With DFT (PBE), we obtain for pyrite-type PdSe2 (001) (12.5 Å thick film) an electron work function of 4.9 eV. In the lab, PdSe2 (puckered pentagonal layered, Pbca) shows a work function of 4.88 eV (film, 20 layers, Kelvin probe force microscopy).